* rhombohedral Be₂CsBO₃F₂ (No. 155): HSE06@PBE calculated band gap 7.92 eV; vs measured: optical gap 8.23 eV (UV absorption edge)
* tetragonal CoMoZrSi₂ (No. 119), -0.5% biaxial strain in the (001) plane: PBEsol strain normal to the (001) plane 0.557 %
* triclinic ordered Hf₀.₇₅Zr₀.₂₅O₂ (No. 1), +2.25% shear strain between [010] and [001]: mBJ (remark: doubtful: the differences between the cells may be largely numerical noise or rounding) hole mass (harmonic mean over directions) 2.634 m_e
* orthorhombic ordered CdS₀.₇₅Se₀.₂₅ (No. 38), -1.5% uniaxial strain along [010]: PET-OMat-S (machine-learned potential) energy relative to the unstrained cell 0.919 meV/atom, uniaxial stress, positive in tension -0.730 GPa
* Sr3AsBi (Pm-3m): PBEsol volume 39.0 Å³/atom
* tetragonal Mn₂Na₆O₅ (No. 136): PBE+U volume 16.1 Å³/atom
* monoclinic MnPb₄S₂Te₃ (No. 12), +2% biaxial strain in the (001) plane: PBEsol largest spin moment on one atom 4.215 μB, energy relative to the unstrained cell 5.530 meV/atom, mean in-plane stress, positive in tension 1.589 GPa
* YSc2N3 (P-3m1), -2% uniaxial strain along [0001]: PBE (remark: without LO-TO splitting) top optical phonon 610 cm-1
* LiSbOTe (R3m): PBEsol volume 19.0 Å³/atom
* monoclinic ordered Sn₀.₂₅Ge₀.₅Si₀.₂₅O₂ (No. 12), -1% uniaxial strain along [001]: rigid-ion Morse (force field) volume 9.7 Å³/atom
* cubic Ru₂CrLi (No. 225), +1% biaxial strain in the (001) plane, other dimensions held: PET-MAD-S 1.6 (machine-learned potential) lowest optical phonon at the zone centre (negative if imaginary) 140.8 cm⁻¹
* monoclinic MoW₂S₅Se (No. 8), -2% uniaxial strain along [010]: PBE+D3(BJ) calculated band gap 0.87 eV
* monoclinic HfMoW₂Si₅ (No. 8): rev-vdW-DF2 (remark: doubtful: it includes the strain energy of another functional's geometry) energy of formation -0.21 eV/atom
* WTe2, sheet: PBEsol mean electron mass 0.31 m_e
* hexagonal NiMn (No. 187): LDA (remark: not the ground state; doubtful) calculated band gap 0.00 eV; vs measured: NiMn (L1_0, P4/mmm): band gap 0 eV (a metal, no gap)
* trigonal NbTaHfC₃ (No. 156): PBE (remark: doubtful: it includes the strain energy of another functional's geometry) energy of formation -0.76 eV/atom
* GeSc₂Se₂Te₂, two-dimensional (2D) nanosheet: r2SCAN mean in-plane Young's modulus of the sheet 95.48 N/m
* monoclinic ordered W₀.₂₅Mo₀.₇₅O₃ (No. 6), +0.75% uniaxial strain along [100]: rVV10 hole mass (harmonic mean over directions) 1.779 m_e, energy relative to the unstrained cell 0.365 meV/atom, uniaxial stress, positive in tension 1.097 GPa
* orthorhombic Cu₃PSe₄ (No. 31), +1% biaxial strain in the (100) plane, other dimensions held: HSEsol calculated smallest direct gap 1.009 eV; vs measured: unstrained Cu3PSe4 (Pmn21): band gap 1.35 eV (optical band gap)
* trigonal PbCa₂F₆ (No. 164), +1% biaxial strain in the (11-20) plane: HSE06@PBE calculated smallest direct gap 6.299 eV
* monoclinic ordered LuGa₀.₅Al₀.₅O₃ (No. 12): PBE mean electron mass 0.35 m_e
* cadmoselite (CdSe): WC hole mass (harmonic mean over directions) 0.160 m_e; vs measured: hole mass 0.6 m_e (density-of-states)
* monoclinic InBAlAs₃ (No. 8): PBE+D3(BJ) volume 21.0 Å³/atom
* HfPtS4 (P2/m), +1.6% biaxial strain in the (001) plane: PBE0+D3(BJ) calculated smallest direct gap 2.550 eV